Within GGA-PBEsol, TaAs (space group P63/mmc) is found to have a volume per atom of 17 Å3/atom.
rutile FeF2 (space group P42/mnm) was studied in SevenNet-0 (machine-learned potential), where its volume per atom equals 13 Å3/atom. As measured, it has a volume of 12.16 Å³/atom (diffraction).
Within GGA-PBE, Al2CuAg (space group Imm2, orthorhombic) is found to have a volume per atom of 15 Å3/atom.
CaSrO2 (space group R-3m, rhombohedral) (+1.2% uniaxial strain along [0001]) was studied in GGA-PBE, where its volume per atom equals 16 Å3/atom.
Ga3N2As (space group Imm2, orthorhombic) was studied in GGA-PBEsol, where its volume per atom equals 14 Å3/atom.
Within r²SCAN, delafossite AgTaN2 (space group R-3m) is found to have a volume per atom of 13 Å3/atom.
Within PBE+D3(BJ), In4Se3S (space group R3m, rhombohedral) is found to have a volume per atom of 29 Å3/atom.
InAgO (space group Cmme) was studied in GGA-PBE, where its volume per atom equals 21 Å3/atom.
ferroelectric LiNbO3 (space group R3c) (-1.5% biaxial strain in the (11-20) plane) was studied in PET-OMat-S (machine-learned potential), where its volume per atom equals 11 Å3/atom. In experiments on unstrained LiNbO3 (R3c), the volume is 10.55 Å³/atom (diffraction).
Hg2SSe (space group P-4m2, tetragonal) was studied in GGA-PBEsol, where its volume per atom equals 27 Å3/atom.
GeSi7 (space group P3m1, trigonal) was studied in GGA-PBEsol, where its volume per atom equals 20 Å3/atom.
Within GGA-PBEsol, Pb2P2S7 (space group C2, monoclinic) is found to have a volume per atom of 24 Å3/atom.
alpha-Sn (space group Fd-3m, cubic) was studied in r²SCAN, where its volume per atom equals 35 Å3/atom. As measured, Sn (Fd-3m) has a volume of 34.19 Å³/atom (diffraction).
Within MACE-MPA-0 (machine-learned potential), Ba6SiGeO10 (space group I-42m, tetragonal) (+1% biaxial strain in the (110) plane) is found to have a volume per atom of 18 Å3/atom.
Sn4SSe3 (space group Pm, monoclinic) was studied in rev-vdW-DF2, where its volume per atom equals 27 Å3/atom.
TaZrB2 (space group P4/mmm, tetragonal) was studied in r²SCAN, where its volume per atom equals 13 Å3/atom.
Within r2SCAN+rVV10, Sn2SSe (space group Pmn21, orthorhombic) (at 6 GPa) is found to have a volume per atom of 23 Å3/atom.
Within PET-OMat-S (machine-learned potential), Pb5SnSe6 (space group P2/m) (+1.6% biaxial strain in the (010) plane) is found to have a volume per atom of 30 Å3/atom.
Within EAM (force field), PdPtFe2 (space group I4/mmm, tetragonal) is found to have a volume per atom of 13 Å3/atom.
Within MACE-MPA-0 (machine-learned potential), CuPt-type Ga2AsSb is found to have a volume per atom of 27 Å3/atom.
Within GGA-PBEsol, Li2PBiO6 (space group R3) is found to have a volume per atom of 10 Å3/atom.
Within LDA, Al3Ga2PSb4 (space group R3m, rhombohedral) (+2% biaxial strain in the (0001) plane) is found to have a volume per atom of 28 Å3/atom.
Within GGA-PBEsol, CdHgSeTe (space group Amm2, orthorhombic) is found to have a volume per atom of 26 Å3/atom.
Al3CuCo (space group I4mm, tetragonal) (+1% biaxial strain in the (001) plane) was studied in GGA-PBEsol, where its volume per atom equals 13 Å3/atom.